Simulation summary

alpha-Cu2BaSe2, (001) in-plane biaxial strain of +1.5%; r2SCAN; atomic volume: 22.1 A^3/atom; vs expt.: unstrained Cu2BaSe2 (Pnma): volume = 21.78 Å³/atom (diffraction)